First-principles data

At the DFT-LDA level, a 2D sheet of WTe<sub>2</sub> shows a unit-cell edge length a of 3.443 Å, a unit-cell parameter b of 6.192 Å, an average nearest-neighbour interatomic distance of 2.725 Å, a vertical distance between the top and bottom atoms of 4.166 Å and an average bond length from Te to its 3 closest atoms of 2.746 Å.
According to DFT (PBE), a tantalum atom occupying a niobium lattice site (Ta<sub>Nb</sub>) in NbO<sub>2</sub> (I4<sub>1</sub>/a, #88) (1-in-8 replacement) has a unit-cell edge length a of 9.715 Å, a c-axis length of 6.044 Å, an average distance from the impurity site to the 6 nearest atoms of 2.042 Å and a relative change in volume per atom of 0.056 %.
At the r2SCAN meta-GGA level, a silicon atom occupying a carbon lattice site (Si<sub>C</sub>) (site 2 of 4) in HfTa<sub>2</sub>C<sub>3</sub> (P2/m, #10) (16.7% Si doping) shows a unit-cell edge length a of 5.685 Å, a unit-cell parameter b of 3.242 Å, a c-axis length of 8.172 Å, an average distance from the impurity site to the 6 nearest atoms of 2.523 Å and a relative change in volume per atom of 8.993 %.
At the DFT (PBEsol) level, Si<sub>8</sub>Ge<sub>7</sub>S (R3m, #160) (long dopant–dopant distance) shows a unit-cell edge length a of 7.901 Å, a c-axis length of 38.06 Å and a minimum S–S separation of 4.657 Å.
According to DFT (PBE), rutile-type WO<sub>2</sub> has a unit-cell edge length a of 5.006 Å, a c-axis length of 2.703 Å, a ρ of 10.58 g/cm^3, an average nearest-neighbour interatomic distance of 1.986 Å and a separation of the closest pair of atoms of 1.986 Å. In the lab, WO2 (monoclinic, P21/c) shows a density of 10.8 g/cm³ (298 K).
According to rev-vdW-DF2, BN (P-6m2, #187) has a unit-cell edge length a of 2.512 Å, a c-axis length of 6.495 Å, a ρ of 2.323 g/cm^3, an average nearest-neighbour interatomic distance of 1.450 Å and an average layer spacing d<sub>avg</sub> of 3.247 Å. In experiments on BN (P-6m2), a = 2.504, c = 6.661 Å (α, hexagonal). In experiments on BN (cubic, F-43m), the density is 3.48 g/cm³ (theoretical full density).
According to DFT (PBE), a sulfur atom occupying a phosphorus lattice site (S<sub>P</sub>) in Ga<sub>3</sub>NPAs (P3m1, #156) (1-in-4 replacement) has a unit-cell edge length a of 3.767 Å, a c-axis length of 9.239 Å, an average distance from the impurity site to the 4 nearest atoms of 2.441 Å and a relative change in volume per atom of 1.363 %.
According to r2SCAN meta-GGA, a carbon atom occupying a nitrogen lattice site (C<sub>N</sub>) (site 6 of 8) in ordered ZnSi<sub>0.75</sub>Ge<sub>0.25</sub>N<sub>2</sub> (P1, #1) (1-in-16 replacement) has a unit-cell edge length a of 5.103 Å, a unit-cell parameter b of 5.282 Å, a c-axis length of 6.321 Å, an average distance from the impurity site to the 2 nearest atoms of 1.827 Å and a relative change in volume per atom of 0.900 %.
According to DFT (PBE), Be<sub>4</sub>MnRu (P6<sub>3</sub>mc, #186) has a unit-cell edge length a of 4.289 Å and a c-axis length of 7.022 Å.
At the r2SCAN meta-GGA level, a tin atom occupying an antimony lattice site (Sn<sub>Sb</sub>) in Hf<sub>4</sub>CoIr<sub>3</sub>Sb<sub>4</sub> (P-43m, #215) (1-in-8 replacement) shows a unit-cell edge length a of 6.238 Å, an average distance from the impurity site to the 10 nearest atoms of 2.954 Å and a relative change in volume per atom of 0.268 %.
At the r2SCAN meta-GGA level, an oxygen atom occupying a carbon lattice site (O<sub>C</sub>) (site 2 of 6) in ordered HfTa<sub>1.5</sub>Nb<sub>0.5</sub>C<sub>3</sub> (Pm, #6) (1-in-12 replacement) shows a unit-cell edge length a of 5.552 Å, a unit-cell parameter b of 3.201 Å, a c-axis length of 7.804 Å, an average distance from the impurity site to the 6 nearest atoms of 2.365 Å and a relative change in volume per atom of 0.097 %.
According to DFT (PBE), rock-salt ScN (Fm-3m) has a unit-cell edge length a of 4.511 Å. As measured, ScN (Fm-3m) has a = 4.496 Å (NaCl type, 298 K).
At the r2SCAN meta-GGA level, a 2D sheet of Bi<sub>4</sub>Sb<sub>2</sub>Te<sub>9</sub> shows a unit-cell edge length a of 4.362 Å, a unit-cell parameter b of 11.57 Å and a vertical distance between the top and bottom atoms of 7.562 Å.
At the PBE+D3(BJ) level, TaWSe<sub>4</sub> (Pmmn, #59) shows a unit-cell edge length a of 3.351 Å, a unit-cell parameter b of 12.64 Å, a c-axis length of 5.806 Å, a ρ of 9.189 g/cm^3, an average nearest-neighbour interatomic distance of 2.550 Å and an average layer spacing d<sub>avg</sub> of 6.323 Å. As measured, W0.50Ta0.50Se2 (alloy, CdCl2 type, R-3m) has a density of 8.999 g/cm³ (powder, X-ray density).
At the r2SCAN meta-GGA level, a lead atom occupying a silver lattice site (Pb<sub>Ag</sub>) (8-fold site) in hessite (Ag<sub>2</sub>Te) (6.25% Pb doping) shows a unit-cell edge length a of 8.065 Å, a unit-cell parameter b of 4.521 Å, a c-axis length of 9.233 Å, an average distance from the impurity site to the 8 nearest atoms of 3.210 Å and a relative change in volume per atom of 3.418 %.
According to r2SCAN meta-GGA, TaNbO4 (Pmmm) has a unit-cell edge length a of 2.882 Å, a unit-cell parameter b of 7.002 Å, a c-axis length of 7.008 Å, a ρ of 7.934 g/cm^3, an average nearest-neighbour interatomic distance of 2.005 Å and an average bond length from Nb to its 6 closest atoms of 2.066 Å.
According to r2SCAN meta-GGA, Cd5S3Se2 (Cm) has a unit-cell edge length a of 7.327 Å, a unit-cell parameter b of 4.230 Å and a c-axis length of 17.46 Å.
According to r2SCAN meta-GGA, Pt2Mo-type VNi<sub>2</sub> has a unit-cell edge length a of 2.503 Å, a unit-cell parameter b of 3.531 Å and a c-axis length of 7.537 Å. Measurements on it find a = 2.559, b = 3.549, c = 7.641 Å (diffraction, on the paper's own axes).
At the r2SCAN meta-GGA level, ordered Sn<sub>0.25</sub>Ge<sub>0.25</sub>Si<sub>0.5</sub>O<sub>2</sub> (Pm, #6) shows a unit-cell edge length a of 4.354 Å, a unit-cell parameter b of 2.863 Å, a c-axis length of 8.863 Å, a ρ of 5.644 g/cm^3, an average nearest-neighbour interatomic distance of 1.829 Å and an average bond length from Ge to its 6 closest atoms of 1.887 Å.
According to DFT-LDA, Au substituting for Mn in MnHfO3 (R3c) (1 in 8) has a unit-cell edge length a of 5.269 Å, a c-axis length of 14.25 Å, an average distance from the impurity site to the 6 nearest atoms of 2.558 Å and a relative change in volume per atom of 0.786 %.
According to DFT (PBE), a scandium atom occupying a titanium lattice site (Sc<sub>Ti</sub>) (site 2 of 2) in MgMnTi<sub>2</sub>O<sub>6</sub> (R3, #146) (1-in-8 replacement) has a unit-cell edge length a of 5.138 Å, a c-axis length of 14.08 Å, an average distance from the impurity site to the 6 nearest atoms of 2.118 Å and a relative change in volume per atom of 0.049 %.
At the DFT (PBEsol) level, Ni<sub>2</sub>AsBi (P-6m2, #187) shows a unit-cell edge length a of 3.806 Å, a c-axis length of 5.230 Å, a ρ of 10.15 g/cm^3, an average nearest-neighbour interatomic distance of 2.464 Å and a separation of the closest pair of atoms of 2.369 Å.
According to DFT (PBE), Al<sub>2</sub>CS (R3m, #160) has a unit-cell edge length a of 3.460 Å and a c-axis length of 18.23 Å.
At the DFT (PBE) level, SnGeSi (Cm) shows a unit-cell edge length a of 13.89 Å, a unit-cell parameter b of 4.206 Å, a c-axis length of 5.970 Å, a ρ of 4.616 g/cm^3, an average nearest-neighbour interatomic distance of 2.499 Å and a conventional unit-cell parameter β of 115.1 °.